Computed values

- HgMg₂SeTe₂ (space group #21): MACE-MPA-0 (machine-learned potential) mean atomic volume 28.9 Å3/atom
- Co₄Ni₃Ag (space group #115): r²SCAN mean atomic volume 11.5 Å3/atom
- wurtzite-derived Mg₂PN₃: PBE0 mean atomic volume 10.7 Å3/atom; vs observed: volume 10.87 Å³/atom (diffraction)
- TiRuCoAl (space group #47): HSE06 mean atomic volume 12.8 Å3/atom